First-principles data

compound & symmetry & case & functional & V/N [Å3/atom] & experimental value \\
\hline
cubic SrZr3N4 & No. 221 & - & r2SCAN+rVV10 & 13.1 & - \\
CuP2 & P21/c & no spin & r2SCAN & 16.0 & CuP2 (P21/c): volume 16.14 Å³/atom (diffraction) \\
Ca8Mn8GeSi7O32 & Cm & - & HSE06 & 12.9 & - \\
cubic YTaRu2 & No. 225 & - & r2SCAN & 17.2 & - \\
tetragonal In2TeSe4 & No. 87 & - & r2SCAN+rVV10 & 28.5 & - \\
Zr5As2Te4 & R-3m & - & r2SCAN+rVV10 & 24.4 & - \\
perovskite NdMnO3 & - & - & r2SCAN+U & 12.1 & volume 11.95 Å³/atom (diffraction) \\
rhombohedral Mg16Sn15AsO48 & No. 146 & - & r2SCANh & 11.1 & - \\